Relaxed structures from a DFT study of interstitial Fe in CdSe (P63mc)

They can include metastable forms and reference structures, such as a clean host or a free molecule. Learned potentials proposed many of the starting structures, and made any amorphous part.

A periodic cell (Cd48FeSe48, charge +2, atomic moments summing to 3.7 μB), relaxed in r2SCAN+rVV10:
97
Lattice="0 0 14.0861 12.9489 7.476 0 0 14.9521 0" pbc="T T T"
Cd 2.143 6.199 0.001
Cd 6.485 6.201 0
Cd 12.935 9.931 0.005
Cd 4.314 9.967 0.002
Cd 8.642 9.952 0.011
Cd 2.145 13.697 0.005
Cd 6.483 13.696 0.004
Cd 10.77 13.686 0.003
Cd 4.314 17.409 0.016
Cd 8.64 17.407 0.005
Cd 12.934 17.428 0.011
Cd 10.806 21.162 0.003
Se 10.779 13.684 2.649
Se 10.798 21.161 2.649
Se 2.143 6.201 2.661
Se 6.486 6.201 2.661
Se 12.94 9.942 2.651
Se 4.314 9.967 2.663
Se 8.65 9.959 2.665
Se 2.153 13.695 2.65
Se 6.475 13.695 2.65
Se 4.314 17.404 2.67
Se 8.637 17.419 2.651
Se 12.926 17.435 2.664
Cd 4.314 4.941 3.419
Cd 2.135 8.715 3.408
Cd 6.493 8.714 3.41
Cd 10.797 8.689 3.512
Cd 12.925 12.429 3.487
Cd 0.005 12.455 3.511
Cd 4.314 12.469 3.494
Cd 8.623 12.454 3.512
Cd 2.14 16.178 3.51
Cd 6.489 16.178 3.509
Cd 10.779 16.164 3.512
Cd 8.653 19.905 3.488
Fe 4.309 7.437 5.824
Se 12.876 12.391 6.142
Se 4.31 12.511 6.148
Se 8.692 19.868 6.143
Se 2.123 1.271 6.161
Se 4.31 5.058 6.167
Se 2.247 8.632 6.16
Se 6.371 8.634 6.16
Se 10.75 8.641 6.161
Se 0.052 12.415 6.161
Se 8.569 12.416 6.161
Se 10.82 16.118 6.162
Se 6.497 16.222 6.16
Cd 12.881 9.914 7.078
Cd 8.718 9.984 7.102
Cd 10.733 13.636 7.073
Cd 2.152 13.737 7.073
Cd 6.468 13.737 7.073
Cd 4.311 17.27 7.117
Cd 8.687 17.391 7.078
Cd 12.85 17.46 7.106
Cd 10.836 21.11 7.073
Cd 1.957 6.077 7.224
Cd 6.661 6.081 7.222
Cd 4.306 10.162 7.212
Se 0.01 9.932 9.709
Se 8.61 9.931 9.706
Se 12.933 9.94 9.704
Se 2.158 13.691 9.701
Se 6.465 13.69 9.701
Se 10.78 13.669 9.7
Se 4.312 17.432 9.715
Se 8.637 17.415 9.704
Se 10.792 21.145 9.7
Se 2.138 6.194 9.795
Se 6.485 6.194 9.793
Se 4.31 9.957 9.786
Cd 4.312 4.947 10.63
Cd 2.144 8.702 10.633
Cd 6.476 8.701 10.63
Cd 10.783 8.682 10.58
Cd 0.007 12.44 10.582
Cd 8.616 12.438 10.58
Cd 12.9 12.408 10.629
Cd 4.311 12.48 10.623
Cd 2.141 16.176 10.59
Cd 6.481 16.175 10.591
Cd 10.785 16.157 10.582
Cd 8.672 19.884 10.628
Se 10.78 8.695 13.217
Se 0.004 12.433 13.219
Se 8.623 12.433 13.217
Se 2.154 16.185 13.225
Se 6.473 16.185 13.226
Se 10.795 16.171 13.218
Se 4.314 4.959 13.26
Se 2.156 8.701 13.262
Se 6.471 8.702 13.26
Se 12.932 12.43 13.256
Se 4.313 12.457 13.251
Se 8.644 19.906 13.255

A periodic cell (Cd48FeSe48, charge +1, atomic moments summing to 2.9 μB), relaxed in r2SCAN+rVV10:
97
Lattice="0 0 14.0861 12.9489 7.476 0 0 14.9521 0" pbc="T T T"
Fe 12.943 22.143 2.416
Se 0.006 2.327 2.619
Se 4.389 2.584 2.617
Se 2.151 6.186 2.64
Se 6.538 6.258 2.639
Se 10.701 6.344 2.624
Se 0.003 9.938 2.621
Se 4.28 9.93 2.633
Se 8.561 10.066 2.614
Se 6.421 13.741 2.639
Se 10.814 13.654 2.641
Se 2.248 13.807 2.623
Se 8.682 17.403 2.632
Cd 0.012 4.917 3.522
Cd 4.364 5.063 3.531
Cd 2.135 8.669 3.535
Cd 6.468 8.742 3.525
Cd 8.592 12.546 3.53
Cd 10.823 16.137 3.535
Cd 6.489 16.226 3.527
Cd 2.342 1.352 3.633
Cd 10.611 8.85 3.632
Cd 0.006 12.319 3.643
Cd 4.389 12.362 3.579
Cd 8.576 19.835 3.576
Se 2.183 1.268 6.232
Se 0.006 4.979 6.154
Se 4.335 4.998 6.167
Se 2.161 8.713 6.17
Se 6.476 8.734 6.162
Se 10.774 8.749 6.231
Se 0.005 12.431 6.243
Se 4.317 12.46 6.191
Se 8.626 12.475 6.165
Se 6.485 16.211 6.163
Se 10.799 16.189 6.169
Se 8.644 19.937 6.189
Cd 2.168 6.222 7.042
Cd 6.481 6.25 7.048
Cd 6.481 13.726 7.049
Cd 10.793 13.699 7.042
Cd 0.005 2.513 7.065
Cd 4.359 2.522 7.076
Cd 10.796 6.24 7.054
Cd 0.006 9.921 7.088
Cd 4.315 9.956 7.053
Cd 8.599 10 7.077
Cd 2.165 13.713 7.058
Cd 8.647 17.435 7.052
Se 0.006 2.496 9.698
Se 4.338 2.511 9.706
Se 2.16 6.224 9.681
Se 6.489 6.24 9.685
Se 10.793 6.238 9.692
Se 0.005 9.961 9.716
Se 4.315 9.966 9.689
Se 8.619 9.989 9.707
Se 2.164 13.712 9.695
Se 6.469 13.716 9.686
Se 10.799 13.701 9.68
Se 8.644 17.445 9.689
Cd 2.176 1.258 10.541
Cd 10.783 8.736 10.535
Cd 0.004 4.986 10.566
Cd 4.327 5.006 10.56
Cd 2.166 8.709 10.563
Cd 6.47 8.724 10.566
Cd 0.003 12.462 10.551
Cd 4.32 12.457 10.555
Cd 8.631 12.485 10.561
Cd 6.489 16.202 10.565
Cd 10.792 16.186 10.562
Cd 8.638 19.936 10.556
Se 2.174 1.278 13.188
Se 0.006 5.008 13.213
Se 4.337 5.008 13.204
Se 2.164 8.721 13.208
Se 6.475 8.729 13.21
Se 10.786 8.759 13.183
Se 0.004 12.466 13.199
Se 4.316 12.462 13.205
Se 8.624 12.487 13.204
Se 6.487 16.207 13.209
Se 10.796 16.196 13.207
Se 8.648 19.941 13.205
Cd 0.006 2.518 14.024
Cd 10.795 6.265 14.022
Cd 0.005 9.971 14.049
Cd 8.626 9.993 14.049
Cd 2.167 13.734 14.02
Cd 4.336 2.514 14.051
Cd 2.177 6.236 14.078
Cd 6.496 6.239 14.075
Cd 4.317 9.972 14.068
Cd 6.465 13.717 14.075
Cd 10.785 13.711 14.08
Cd 8.646 17.45 14.067

A periodic cell (Cd48FeSe48, charge +3, atomic moments summing to 4.4 μB), relaxed in r2SCAN+rVV10:
97
Lattice="0 0 14.0861 12.9489 7.476 0 0 14.9521 0" pbc="T T T"
Cd 4.293 2.483 0.005
Cd 6.348 6.303 0.032
Cd 8.628 9.992 0.003
Cd 10.783 6.342 0.304
Cd 8.54 17.395 0.302
Se 4.3 2.494 2.645
Se 2.153 6.236 2.625
Se -0.001 9.966 2.61
Se 4.307 9.972 2.627
Se 8.623 9.981 2.643
Se 12.936 9.981 2.63
Se 2.153 13.703 2.589
Se 6.458 13.714 2.634
Se 10.788 13.715 2.596
Se 6.445 6.248 2.69
Se 10.842 6.267 2.917
Se 8.624 17.39 2.915
Cd 8.616 4.999 3.366
Cd 2.132 1.238 3.479
Cd 4.276 4.972 3.513
Cd 2.159 8.72 3.49
Cd 6.463 8.764 3.514
Cd 4.307 12.458 3.489
Cd 8.625 12.484 3.481
Cd 12.945 12.47 3.485
Cd 10.782 8.837 3.588
Cd 0.094 12.408 3.552
Cd 10.873 16.147 3.556
Cd 6.373 16.152 3.59
Se 2.148 1.258 6.128
Se 2.183 8.709 6.138
Se 4.326 12.475 6.138
Se 8.622 12.47 6.131
Se 12.945 12.451 6.136
Se 4.268 4.963 6.161
Se 6.469 8.782 6.159
Se 10.783 8.779 6.235
Se 0.095 12.405 6.2
Se 6.426 16.182 6.236
Se 10.878 16.155 6.204
Se 8.59 5.01 6.429
Cd 10.95 21.229 6.84
Cd 8.67 17.289 6.878
Cd 2.119 6.235 7.028
Cd 4.291 10.005 7.027
Cd 10.787 13.641 7.028
Cd 2.218 13.753 7.028
Cd 0.038 2.516 7.061
Cd 4.267 2.494 7.065
Cd 6.243 6.369 7.057
Cd 0.072 9.925 7.081
Cd 8.607 10.017 7.064
Cd 6.477 13.669 7.061
Fe 8.595 5.02 8.899
Se 4.325 2.501 9.699
Se 6.654 6.142 9.716
Se 2.197 6.236 9.672
Se 12.924 9.92 9.702
Se 0.009 9.973 9.717
Se 4.343 9.951 9.671
Se 8.636 9.977 9.697
Se 10.797 13.64 9.672
Se 2.243 13.763 9.671
Se 6.524 13.771 9.703
Se 8.666 17.643 9.69
Se 10.653 21.074 9.669
Cd 0.183 12.47 10.503
Cd 10.872 16.069 10.518
Cd 2.159 1.286 10.619
Cd 0.053 4.954 10.555
Cd 4.329 4.971 10.565
Cd 2.196 8.713 10.582
Cd 6.502 8.741 10.57
Cd 10.75 8.739 10.616
Cd 4.391 12.45 10.553
Cd 8.621 12.462 10.62
Cd 6.453 16.241 10.623
Cd 10.017 19.185 11.573
Se 12.758 19.95 13.144
Se 2.111 1.263 13.239
Se 4.293 4.98 13.196
Se 2.136 8.738 13.207
Se 6.463 8.746 13.198
Se 10.775 8.704 13.241
Se 4.246 12.475 13.186
Se 8.595 12.493 13.24
Se 12.907 12.517 13.187
Se 6.483 16.223 13.248
Se 10.685 16.342 13.158
Se 8.634 19.935 13.591
Cd 2.067 13.699 14.03
Cd 10.754 13.784 14.037
Cd 2.134 6.241 14.073
Cd 4.294 9.992 14.076
Cd 12.909 10.034 14.077
Cd 6.399 13.71 14.081
Cd 12.935 17.45 14.059

A periodic cell (Cd24FeSe24, charge +2, atomic moments summing to 3.7 μB), relaxed in r2SCAN+rVV10:
49
Lattice="8.6326 0 -7.0431 -4.3163 7.476 -7.0431 4.3163 7.476 7.0431" pbc="T T T"
Cd 6.446 8.686 -10.583
Se 4.374 4.856 -7.914
Se 6.541 8.622 -7.946
Se 2.195 8.614 -7.834
Cd 2.105 5.891 -7.233
Cd 4.503 10.045 -7.239
Cd -0.039 9.925 -7.05
Cd 8.635 2.441 -7.013
Cd 6.488 6.153 -7.033
Cd 8.606 9.93 -6.957
Cd 6.5 13.676 -7.01
Fe 2.964 8.176 -5.58
Se 2.18 6.231 -4.457
Se 4.294 2.429 -4.354
Se 8.605 2.461 -4.355
Se -2.165 6.211 -4.415
Se 6.488 6.172 -4.405
Se 4.287 9.808 -4.443
Se -0.074 10.004 -4.402
Se 6.458 13.592 -4.355
Se 8.617 9.929 -4.342
Cd 6.464 1.157 -3.648
Cd 4.231 12.44 -3.588
Cd -0.116 4.915 -3.481
Cd 4.372 4.919 -3.531
Cd 8.649 4.957 -3.504
Cd 6.541 8.611 -3.467
Cd 10.803 8.716 -3.498
Cd 8.664 12.413 -3.508
Cd 1.88 8.839 -3.165
Se 4.202 12.32 -0.953
Se 0.01 4.921 -0.877
Se 4.301 4.911 -0.907
Se 8.614 5.034 -0.86
Se 6.476 8.663 -0.854
Se 10.818 8.665 -0.856
Se 2.152 1.182 -0.843
Se -0.022 12.383 -0.838
Se 2.154 8.633 -0.665
Cd 6.402 6.183 0.018
Cd 8.657 9.845 0.039
Cd 2.118 13.648 -0.005
Cd 2.163 6.085 0.054
Cd 4.356 9.891 0.054
Se 6.407 6.189 2.646
Se 2.133 6.231 2.672
Se 4.347 9.947 2.675
Cd 4.252 5.003 3.584
Cd 6.462 8.66 3.572

A periodic cell (Cd24FeSe24, charge +2, atomic moments summing to 3.7 μB), relaxed in r2SCAN+rVV10:
49
Lattice="8.6326 0 -7.0431 -4.3163 7.476 -7.0431 4.3163 7.476 7.0431" pbc="T T T"
Cd 4.385 4.996 -10.545
Se 6.566 8.678 -8.013
Se 4.379 4.942 -7.909
Se 2.148 8.69 -7.929
Cd 2.121 6.023 -7.259
Cd 4.483 10.012 -7.27
Cd 6.527 6.214 -7.07
Cd 6.51 13.712 -7.059
Cd 8.564 10.013 -6.935
Fe 2.713 8.479 -5.556
Se 2.24 6.342 -4.487
Se 0.132 9.971 -4.491
Se 4.332 2.487 -4.389
Se 8.694 2.527 -4.404
Se 6.539 6.235 -4.44
Se -2.127 6.255 -4.428
Se 4.26 9.888 -4.432
Se 6.511 13.655 -4.399
Se 8.625 9.982 -4.325
Cd 6.534 1.232 -3.732
Cd 4.414 4.984 -3.587
Cd -2.074 8.754 -3.626
Cd 4.282 12.527 -3.609
Cd 2.175 1.244 -3.506
Cd 0.003 5.037 -3.542
Cd 8.678 5.01 -3.5
Cd 6.521 8.671 -3.498
Cd 0.024 12.448 -3.509
Cd 1.952 8.779 -2.999
Se 4.303 5.006 -0.952
Se 4.241 12.379 -0.972
Se 2.127 1.207 -0.875
Se 0.034 4.974 -0.92
Se 8.63 5.028 -0.861
Se 6.48 8.704 -0.883
Se 10.803 8.71 -0.886
Se 0.002 12.429 -0.883
Se 2.152 8.693 -0.513
Cd 4.238 2.529 -0.139
Cd -0.013 2.493 -0.02
Cd 6.436 6.219 -0.011
Cd 8.649 9.914 -0.001
Cd 2.143 13.675 -0.013
Cd 2.158 6.106 0.093
Cd 4.401 9.962 0.063
Se 6.448 6.25 2.615
Se 2.203 6.24 2.704
Se 4.376 10.03 2.68
Cd 2.203 8.759 3.51

A periodic cell (Cd48FeSe48, charge +1, atomic moments summing to 2.9 μB), relaxed in r2SCAN+rVV10:
97
Lattice="0 0 14.0861 12.9489 7.476 0 0 14.9521 0" pbc="T T T"
Cd 6.477 6.231 0
Cd 4.318 9.978 0.002
Cd 8.617 9.964 0.001
Cd 2.156 13.692 0.005
Cd 8.643 17.442 0.001
Cd 12.942 17.455 0.002
Cd 10.785 21.165 -0.001
Se 2.161 6.234 2.629
Se 6.472 6.227 2.645
Se 12.94 9.939 2.618
Se 4.315 9.971 2.646
Se 8.624 9.96 2.645
Se 6.486 13.69 2.641
Se 10.789 13.705 2.643
Se 4.326 17.413 2.619
Se 8.638 17.439 2.645
Se 12.947 17.447 2.646
Se 10.779 21.17 2.643
Se 2.158 13.678 2.65
Cd -0.001 4.961 3.438
Cd 4.318 4.957 3.447
Cd 2.158 16.172 3.448
Cd 2.157 8.725 3.497
Cd 6.465 8.719 3.507
Cd 10.78 8.712 3.498
Cd 8.639 12.447 3.514
Cd 4.332 12.458 3.518
Cd 6.485 16.183 3.495
Cd 10.795 16.195 3.506
Cd 8.625 19.926 3.514
Cd 12.931 19.934 3.518
Fe 2.132 4.008 5.949
Se 2.15 1.408 6.135
Se 4.388 4.869 6.138
Se 10.719 8.646 6.148
Se 12.843 12.367 6.132
Se 6.542 16.113 6.145
Se 8.577 4.957 6.164
Se 2.151 8.748 6.154
Se 6.426 8.753 6.157
Se 8.668 12.426 6.162
Se 0.005 12.505 6.165
Se 4.291 12.505 6.165
Se 10.826 16.231 6.158
Cd 2.148 13.761 7.048
Cd 6.534 6.319 7.099
Cd 8.61 9.943 7.055
Cd 0.021 10.022 7.057
Cd 4.284 10.02 7.056
Cd 6.503 13.637 7.053
Cd 10.695 13.802 7.109
Cd 8.645 17.425 7.054
Cd 10.745 21.119 7.054
Cd 2.143 6.355 7.169
Cd 12.776 9.872 7.165
Cd 4.481 17.328 7.158
Se 6.465 6.227 9.713
Se 10.777 6.221 9.69
Se 4.311 9.979 9.691
Se 8.62 9.959 9.691
Se 2.153 13.716 9.679
Se 6.477 13.697 9.69
Se 10.79 13.704 9.719
Se 8.632 17.436 9.69
Se 12.945 17.455 9.692
Se 2.151 6.258 9.773
Se 12.928 9.95 9.766
Se 4.326 17.424 9.759
Cd 4.313 4.98 10.586
Cd 6.459 8.73 10.576
Cd 10.749 8.697 10.596
Cd 2.153 8.77 10.602
Cd 8.62 12.444 10.574
Cd 4.313 12.469 10.565
Cd 12.94 12.457 10.597
Cd 2.153 16.178 10.602
Cd 6.503 16.173 10.597
Cd 10.793 16.21 10.575
Cd 8.631 19.921 10.575
Cd 12.94 19.945 10.566
Se 4.318 4.98 13.222
Se 2.155 8.737 13.232
Se 6.463 8.719 13.212
Se 10.768 8.707 13.226
Se 4.313 12.463 13.203
Se 8.633 12.45 13.21
Se 12.942 12.459 13.231
Se 2.156 16.188 13.232
Se 6.491 16.183 13.226
Se 10.795 16.197 13.212
Se 8.625 19.928 13.211
Se 12.946 19.94 13.204
Cd 2.16 6.239 14.068
Cd 12.932 9.955 14.058
Cd 6.475 13.689 14.084
Cd 10.779 13.709 14.084
Cd 4.328 17.433 14.061

A periodic cell (Cd48FeSe48, charge +1, atomic moments summing to 2.9 μB), relaxed in r2SCAN+rVV10 with forces of up to 0.13 eV/Å left:
97
Lattice="0 0 14.0861 12.9489 7.476 0 0 14.9521 0" pbc="T T T"
Cd 0.015 2.443 0.046
Cd 2.18 6.231 0.043
Cd 6.507 6.244 0.02
Cd 0.004 9.966 0.031
Cd 8.663 9.969 0.006
Cd 2.189 13.697 0.014
Cd 6.502 13.716 0.005
Cd 10.792 13.703 0.039
Cd 4.324 17.426 0.02
Cd 8.619 17.457 0.03
Cd 10.797 21.174 0.01
Cd 4.381 9.996 0.054
Se 8.65 9.97 2.645
Se 6.494 13.707 2.642
Se 10.802 21.177 2.647
Se 0.01 2.473 2.675
Se 2.175 6.227 2.677
Se 6.489 6.239 2.654
Se 0.001 9.969 2.666
Se 4.345 9.978 2.681
Se 2.171 13.697 2.65
Se 10.796 13.706 2.67
Se 4.319 17.439 2.654
Se 8.623 17.454 2.66
Cd 0.008 4.972 3.502
Cd 4.342 4.976 3.518
Cd 8.643 4.994 3.524
Cd 2.174 8.732 3.502
Cd 6.502 8.726 3.534
Cd 10.791 8.712 3.525
Cd 0.009 12.464 3.524
Cd 4.335 12.475 3.528
Cd 8.637 12.454 3.528
Cd 2.172 16.183 3.532
Cd 6.474 16.19 3.52
Cd 10.779 16.204 3.507
Se 12.937 12.45 6.149
Se 4.331 4.982 6.164
Se 8.638 4.99 6.168
Se 2.16 8.734 6.15
Se 6.487 8.727 6.178
Se 10.796 8.71 6.17
Se 8.623 12.448 6.172
Se 0.01 12.464 6.17
Se 4.332 12.463 6.172
Se 2.161 16.19 6.176
Se 6.467 16.199 6.164
Se 10.767 16.196 6.151
Cd 0.003 2.49 7.027
Cd 4.314 2.491 7.038
Cd 2.156 6.226 6.957
Cd 6.484 6.235 7.035
Cd 4.32 9.968 7.025
Cd 8.649 9.957 7.047
Cd 2.174 13.698 7.039
Cd 6.479 13.718 7.043
Cd 10.775 13.701 6.984
Cd 8.622 17.45 7.024
Cd 12.929 17.444 6.98
Cd 10.796 21.176 7.042
Fe 0.3 7.507 9.519
Se 4.289 2.497 9.689
Se 2.199 6.097 9.655
Se 6.513 6.289 9.687
Se 12.944 9.899 9.681
Se 4.367 9.992 9.684
Se 8.695 9.995 9.696
Se 2.224 13.679 9.69
Se 6.554 13.715 9.691
Se 10.943 13.786 9.666
Se 12.857 17.412 9.668
Se 8.538 17.486 9.671
Se 10.834 21.129 9.691
Cd 8.643 5.012 10.58
Cd 10.796 8.66 10.583
Cd 6.532 8.778 10.591
Cd 0.071 12.515 10.621
Cd 4.404 12.477 10.587
Cd 8.705 12.476 10.582
Cd 2.158 16.164 10.585
Cd 6.426 16.193 10.582
Cd 0.04 4.819 10.709
Cd 4.499 4.929 10.652
Cd 2.31 8.78 10.712
Cd 10.621 16.294 10.662
Se 6.503 8.73 13.224
Se 10.807 8.708 13.219
Se 0.02 12.449 13.237
Se 4.348 12.465 13.221
Se 8.66 12.463 13.211
Se 2.171 16.184 13.221
Se 6.482 16.203 13.217
Se 8.644 19.935 13.216
Se 0.014 4.96 13.31
Se 4.335 4.985 13.26
Se 2.201 8.741 13.313
Se 10.785 16.199 13.27

A periodic cell (Cd24FeSe24, charge +1, atomic moments summing to 2.9 μB), relaxed in r2SCAN+rVV10:
49
Lattice="8.6326 0 -7.0431 -4.3163 7.476 -7.0431 4.3163 7.476 7.0431" pbc="T T T"
Cd 4.372 5.02 -10.564
Cd 2.147 8.676 -10.537
Se 4.353 5.009 -7.922
Se 2.187 8.676 -7.909
Se 6.51 8.713 -7.925
Cd 6.534 6.23 -7.063
Cd 4.341 9.926 -7.064
Cd 6.528 13.684 -7.054
Cd 2.167 6.188 -7.025
Cd 0.112 9.968 -6.966
Cd 8.628 2.539 -6.946
Se 4.256 2.419 -4.369
Se 2.173 6.245 -4.395
Se 6.516 6.189 -4.414
Se 4.324 10 -4.415
Se 8.715 10.007 -4.417
Se 6.532 13.698 -4.422
Se 8.611 2.484 -4.327
Se -2.1 6.26 -4.349
Se 0.073 10.041 -4.34
Cd 6.528 8.733 -3.792
Cd 4.321 4.993 -3.582
Cd 4.363 12.493 -3.557
Cd 0.034 4.984 -3.507
Cd 8.697 4.986 -3.524
Cd 2.198 8.728 -3.497
Cd -2.109 8.777 -3.533
Cd 2.098 1.332 -3.114
Se 6.367 8.671 -1.044
Se 10.94 8.669 -0.962
Se 4.336 4.92 -0.932
Se 8.707 4.945 -0.885
Se 0.046 4.971 -0.874
Se 2.167 8.7 -0.862
Se 0.055 12.464 -0.906
Se 4.332 12.464 -0.912
Se 2.194 1.24 -0.582
Cd 8.829 9.981 -0.256
Cd 6.51 6.109 -0.111
Cd 2.214 6.205 -0.023
Cd 0.02 9.978 -0.032
Cd 4.286 10 -0.025
Cd 2.189 13.628 0.069
Fe 7.093 8.633 1.181
Se 2.213 6.215 2.614
Se 6.572 6.406 2.608
Se 4.413 9.968 2.635
Cd 2.232 8.709 3.431
Cd 4.415 5.08 3.5

A periodic cell (Cd24FeSe24, charge +2, atomic moments summing to 3.7 μB), relaxed in r2SCAN+rVV10:
49
Lattice="8.6326 0 -7.0431 -4.3163 7.476 -7.0431 4.3163 7.476 7.0431" pbc="T T T"
Fe 4.321 7.513 -11.793
Se 2.131 8.77 -7.854
Se 4.282 5.007 -7.846
Se 6.459 8.75 -7.848
Cd 2.13 6.274 -7.033
Cd 6.447 6.251 -7.032
Cd 4.297 10.001 -7.027
Se 8.646 2.428 -4.432
Se 4.266 2.572 -4.421
Se 6.466 6.226 -4.402
Se -2.247 6.316 -4.424
Se 2.13 6.311 -4.403
Se 8.637 9.943 -4.424
Se 0.068 10.035 -4.424
Se 4.375 10.016 -4.398
Se 6.568 13.803 -4.43
Cd 2.133 1.3 -3.549
Cd 0.14 4.927 -3.467
Cd 4.279 5.053 -3.517
Cd 8.644 5.143 -3.471
Cd 6.49 8.712 -3.512
Cd 2.211 8.79 -3.509
Cd 4.193 12.435 -3.461
Cd 6.311 1.394 -3.387
Cd -1.966 8.851 -3.378
Cd 8.632 12.297 -3.376
Se 2.144 1.288 -0.907
Se -0.039 5.025 -0.87
Se 4.292 5.021 -0.891
Se 8.616 4.996 -0.869
Se 6.447 8.746 -0.888
Se 2.136 8.75 -0.885
Se 10.747 8.755 -0.911
Se -0.012 12.475 -0.913
Se 4.314 12.496 -0.861
Cd -0.035 2.514 -0.12
Cd 10.783 6.259 -0.116
Cd 2.135 13.742 -0.113
Cd 4.27 2.552 -0.014
Cd 2.144 6.264 -0.037
Cd 6.445 6.259 -0.045
Cd 0.007 10.002 -0.013
Cd 4.292 9.981 -0.039
Cd 8.59 9.965 -0.011
Se 2.176 6.218 2.607
Se 6.512 6.301 2.601
Se 4.281 10.001 2.607
Cd 4.365 5.047 3.487
Cd 2.164 8.705 3.488

A periodic cell (Cd24FeSe24, charge +3, net moment 5 μB), relaxed in HSE06:
49
Lattice="8.6326 0 -7.0431 -4.3163 7.476 -7.0431 4.3163 7.476 7.0431" pbc="T T T"
Cd 4.255 4.97 -10.464
Se 6.329 8.883 -8.009
Se 4.19 4.985 -7.848
Se 2.134 8.737 -7.845
Cd 6.186 6.433 -7.103
Cd 8.534 9.996 -7.058
Cd 2.014 6.239 -7.013
Cd -0.036 9.945 -7.037
Cd 4.186 9.974 -6.814
Cd 6.438 13.804 -6.799
Fe 8.53 5.071 -5.253
Se 4.299 2.5 -4.399
Se 8.622 2.738 -4.442
Se -2.247 6.178 -4.417
Se 6.592 6.205 -4.446
Se -0.054 10.005 -4.397
Se 8.584 10.014 -4.431
Se 2.14 6.274 -4.345
Se 4.297 9.955 -4.237
Se 6.494 13.83 -4.223
Cd -0.025 4.967 -3.741
Cd 4.299 4.967 -3.598
Cd -2.121 8.621 -3.606
Cd 2.159 1.26 -3.5
Cd 2.095 8.763 -3.453
Cd 6.507 8.76 -3.487
Cd 10.679 8.767 -3.519
Cd 4.332 12.49 -3.486
Cd 6.423 1.377 -3.404
Cd 9.953 4.301 -2.615
Se 4.326 4.936 -0.952
Se -0.226 12.469 -0.969
Se 2.144 1.198 -0.862
Se 10.71 8.705 -0.888
Se 6.426 8.762 -0.872
Se 2.078 8.771 -0.821
Se 4.201 12.461 -0.843
Se -0.119 5.044 -0.676
Se 8.631 4.998 -0.583
Cd -0.035 2.377 -0.191
Cd 2.256 6.271 -0.235
Cd 6.366 6.303 -0.056
Cd 4.273 9.986 0.023
Cd 8.585 9.963 0.021
Cd 2.004 13.637 -0.045
Se 1.98 6.161 2.557
Se 6.516 6.278 2.587
Se 4.268 9.912 2.692
Cd 4.462 5.013 3.444

A periodic cell (Cd24FeSe24, charge +2, net moment 4 μB), relaxed in HSE06:
49
Lattice="8.6326 0 -7.0431 -4.3163 7.476 -7.0431 4.3163 7.476 7.0431" pbc="T T T"
Fe 4.28 7.489 -8.302
Se 2.201 8.687 -7.952
Se 6.352 8.691 -7.951
Se 4.284 5.092 -7.946
Cd 1.939 6.125 -6.905
Cd 6.625 6.14 -6.903
Cd 4.273 10.197 -6.91
Se 4.29 2.548 -4.396
Se 8.628 2.535 -4.422
Se -2.174 6.251 -4.423
Se 0.006 9.998 -4.395
Se 8.607 9.979 -4.389
Se 6.453 13.745 -4.419
Se 2.136 6.255 -4.337
Se 6.476 6.267 -4.332
Se 4.291 10.02 -4.337
Cd 6.456 1.297 -3.645
Cd -2.16 8.752 -3.641
Cd 8.613 12.478 -3.638
Cd -0.037 4.997 -3.532
Cd 4.311 5.021 -3.513
Cd 8.658 5.013 -3.531
Cd 2.142 8.752 -3.51
Cd 6.451 8.766 -3.512
Cd 4.293 12.534 -3.532
Se 2.154 1.223 -0.909
Se 0.024 4.961 -0.898
Se 4.323 4.992 -0.881
Se 8.593 5.074 -0.897
Se 2.092 8.696 -0.879
Se 6.416 8.783 -0.881
Se 10.78 8.768 -0.907
Se 4.215 12.435 -0.899
Se -0.079 12.468 -0.913
Cd 0.01 2.476 -0.024
Cd 4.164 2.566 0.048
Cd 2.159 6.212 0.008
Cd 6.434 6.296 0.005
Cd 10.759 6.284 -0.02
Cd 4.231 9.957 0.012
Cd 2.076 13.697 -0.025
Cd 8.608 9.819 0.051
Cd 0.088 10.063 0.055
Se 2.151 6.263 2.634
Se 6.458 6.271 2.633
Se 4.3 10.002 2.636
Cd 4.307 5.03 3.483
Cd 2.162 8.746 3.489
Cd 6.448 8.751 3.489

A periodic cell (Cd24FeSe24, charge +1, net moment 3 μB), relaxed in HSE06 with forces of up to 0.15 eV/Å left:
49
Lattice="8.6326 0 -7.0431 -4.3163 7.476 -7.0431 4.3163 7.476 7.0431" pbc="T T T"
Fe 4.342 7.436 -11.695
Se 4.3 4.975 -7.889
Se 2.147 8.727 -7.885
Se 6.487 8.72 -7.869
Cd 2.144 6.23 -7.037
Cd 6.46 6.215 -7.036
Cd 4.315 9.964 -7.039
Se -2.127 6.303 -4.456
Se 8.662 2.428 -4.447
Se 4.307 2.539 -4.432
Se 2.122 6.245 -4.4
Se 6.469 6.22 -4.4
Se 0.066 10.013 -4.432
Se 4.354 9.964 -4.403
Se 8.653 9.969 -4.415
Se 6.452 13.729 -4.436
Cd 0.039 4.918 -3.502
Cd 4.288 5.018 -3.528
Cd 8.621 5.012 -3.508
Cd 2.192 8.734 -3.529
Cd 6.51 8.712 -3.53
Cd 4.249 12.416 -3.495
Cd 6.36 1.296 -3.442
Cd -1.988 8.818 -3.416
Cd 8.639 12.382 -3.448
Se 2.157 1.259 -0.943
Se -0.028 4.977 -0.884
Se 4.306 4.984 -0.894
Se 8.633 4.962 -0.887
Se 2.147 8.711 -0.894
Se 6.472 8.714 -0.895
Se 10.775 8.71 -0.928
Se 0.001 12.452 -0.928
Se 4.317 12.46 -0.881
Cd -0.012 2.47 -0.096
Cd 10.797 6.224 -0.077
Cd 2.147 13.723 -0.106
Cd 4.285 2.5 -0.027
Cd 2.146 6.22 -0.039
Cd 6.47 6.22 -0.045
Cd 8.629 9.939 -0.028
Cd 0.023 9.984 -0.009
Cd 4.307 9.952 -0.049
Se 2.146 6.192 2.606
Se 6.506 6.258 2.601
Se 4.296 9.956 2.597
Cd 4.347 5.027 3.47
Cd 2.162 8.68 3.471
Cd 6.477 8.749 3.455
